- Bi4 S7 Sn1 in P-3m1: HISS+SOC calculated VBM–CBM gap 0.59 eV
- MgHfPd2 in Fm-3m, +1% biaxial strain in the (111) plane: r²SCAN volume per atom 17.2 A^3/atom
- Ni1 V2 in Fmmm, +2% biaxial strain in the (010) plane: r²SCAN lattice constant a 3.303 angstrom, lattice constant b 3.747 angstrom, unit-cell parameter c 11.94 angstrom, mass density 7.218 g/cm³, mean NN distance 2.497 angstrom, minimum first-shell distance around V 2.497 angstrom
- CaAg3Ga2 in Cmmm, -2% biaxial strain in the (001) plane: HISS density of states within about 0.2 eV of the Fermi energy 0.238 states/eV per atom, avg. in-plane stress (+ = tension) -3.086 GPa
- Ag3Ga in P-6m2: r²SCAN Debye characteristic temperature from elastic data 227.7 K
- B20 RuSi, +3% uniaxial strain along [001], other dimensions held: rVV10 (remark: without LO-TO splitting) top zone-centre optical mode 414 1/cm
- Se4 Sn2 Te2 Zr1 in P3m1: r²SCAN+rVV10+SOC formation energy -0.67 eV per atom
- Cd1 Mg2 O5 Zn2 in R3m: r²SCAN calculated VBM–CBM gap 1.06 eV
- NaRbKSb in F-43m: HLE17 me* 0.12 m_e
- As2 Cd2 Cs1 K1 in P4mm, on the lattice of RbKCd2As2: HSE06 calculated VBM–CBM gap 0.99 eV
- AgSn2Te3 in Immm, +3% uniaxial strain along [010]: r²SCAN lattice constant a 4.338 angstrom, lattice constant b 6.341 angstrom, unit-cell parameter c 12.97 angstrom, mass density 6.777 g/cm³, mean NN distance 3.044 angstrom, minimum first-shell distance around Ag 2.997 angstrom
- Hg1 Mg3 Te4 in Amm2: rMGGAC calculated Eg (direct) 2.066 eV
- LaInO3 in P63/mmc, at 4 GPa: SevenNet-0 (machine-learned potential) volume per atom 15.6 A^3/atom [lab value: LaInO3 (Pnma) at ambient pressure: volume = 13.97 Å³/atom (295 K, diffraction)]
- Ca2Y4SO7 in R3m, on the lattice of Ca2In4SO7: r²SCAN low-frequency dielectric constant 13.1
- Al4 Ni2 Ta1 Ti1 in Pmm2: PBEsol density of states within about 0.2 eV of the Fermi energy 0.717 states/eV per atom
- Hf2ZnGa in P4/mmm: rev-vdW-DF2 density of states within about 0.2 eV of the Fermi energy 0.734 states/eV per atom, mean magnitude of the group velocity on the Fermi surface 3.642 10⁵ m/s